When Fe1 O3 Pt1 (#65) is calculated with PBEsol+SOC, the calculated band gap is 0.00 eV.
We ran HLE16 on beta-Li3N (+3% shear strain between [11-20] and [1-100]) and found that its mean electron mass is 0.43 electron masses.
When HfZr4In (P4/mmm) is calculated with rMS-RPBEl, the density of states within about 0.2 eV of the Fermi level is 1.166 states/eV per atom.
We ran GW (G₀W₀@PBEsol) on Ba1 H4 O4 P2 (#68) (+0.5% uniaxial strain along [001]) and found that its calculated band gap is 7.47 eV.
When TiSn2PtSe8 (P2/m) is calculated with r2SCAN+rVV10 (remark: doubtful: the gap is so narrow that the bands may be inverted), the mean electron mass is 0.78 electron masses.
When Zr5TaSi4 (P4/m) (+2.4% biaxial strain in the (001) plane) is calculated with r2SCAN, the strain normal to the (001) plane is -2.277 %.
In the lab, unstrained GaN (P63mc) shows a band gap of 3.34 eV. When NaCl-type GaN (-0.75% biaxial strain in the (110) plane) is calculated with PBEsol, the calculated band gap is 0.58 eV.
When Fe1 Ta2 W1 (#123) (spins alternating (110) planes) is calculated with r2SCAN-L (remark: doubtful: it includes the strain energy of another functional's geometry), the energy relative to the ferromagnetic start is 111.0 meV per Fe atom.
When Al1 Cu1 Se2 (chalcopyrite, I-42d) is measured, the bulk modulus is 84 GPa. We ran PBEsol on Al1 Cu1 Se2 (#84) and found that its bulk modulus is 14 GPa.
When Co2 Fe1 Pd2 (#107) is calculated with r2SCAN (remark: doubtful: it relaxed to a cell whose proportions differ from the given one's by over 8%), the transverse speed of sound in a polycrystal is 2.306 km/s and the elastic Debye temperature is 330.2 K.
When Y2FeAl4Ge2 (I4/mmm) is calculated with optPBE-vdW, the volume is 18.8 Å³ per atom.
When Pu1 Rh3 (#221) (+2.4% biaxial strain in the (111) plane) is calculated with PET-OMat-S (machine-learned potential), the energy relative to the unstrained cell is 16.18 meV/atom and the mean in-plane stress, positive in tension is 6.306 GPa.
When CrVCo4Al2 (R-3m) is calculated with PBEsol+DMFT, the largest lasting moment of a d shell in the paramagnet is 2.781 μB and the largest instantaneous moment of a d shell is 3.190 μB.
When Co3 Ni1 Zr2 (#166) (-0.75% biaxial strain in the (10-10) plane) is calculated with r2SCAN, the calculated band gap is 0.00 eV.
When Ge1 Pb4 Sn1 (#8) (-1% uniaxial strain along [010]) is calculated with r2SCAN, the longest distance from Sn to its first shell of neighbours is 2.928 Å and the mean transverse strain is 0.341 %.
When Nb2Mo3 (C2/m) is calculated with r2SCAN, the density of states within about 0.2 eV of the Fermi level is 0.553 states/eV per atom.
We ran PBEsol+DMFT on Pt7 Ru2 (#162) and found that its largest lasting moment of a d shell in the paramagnet is 0.286 μB, its largest instantaneous moment of a d shell is 1.624 μB and its mass enhancement of the quasiparticles is 1.097.
We ran HISS on Fe7 Pb1 (#139) (remark: doubtful) and found that its volume is 14.4 Å³ per atom.
When Ge1 Ni2 Si1 (#129) (-1.5% biaxial strain in the (001) plane) is calculated with PET-OMat-S (machine-learned potential), the energy relative to the unstrained cell is 4.149 meV/atom and the mean in-plane stress, positive in tension is -3.630 GPa.
When P2 Rb1 Tl1 Zn2 (#164) is calculated with PET-OMat-S (machine-learned potential), the elastic constant C44 is 12.91 GPa, the Poisson's ratio (Hill average) is 0.262, the longitudinal speed of sound in a polycrystal is 3.501 km/s, the transverse speed of sound in a polycrystal is 1.989 km/s and the elastic Debye temperature is 223.2 K.
When In7 Ti1 (#225) is calculated with PBEsol (remark: doubtful), the elastic Debye temperature is 111.3 K.
When Co2 Mn13 (#12) is calculated with PBEsol (remark: doubtful), the calculated band gap is 0.00 eV.
When Al1 Ga1 S2 Se1 (#36) (+1.6% biaxial strain in the (010) plane) is calculated with HSE06+D3, the lattice constant a is 3.721 Å, the lattice constant b is 19.01 Å, the lattice constant c is 6.015 Å, the density is 3.743 g/cm³, the mean distance to the nearest neighbour is 2.316 Å and the shortest distance from Ga to its first shell of neighbours is 2.237 Å.
When Br3 Na1 Sn1 (#1) is calculated with PET-MAD-S 1.6 (machine-learned potential) (remark: doubtful: it includes the strain energy of another functional's geometry), the energy of formation is -1.30 eV per atom.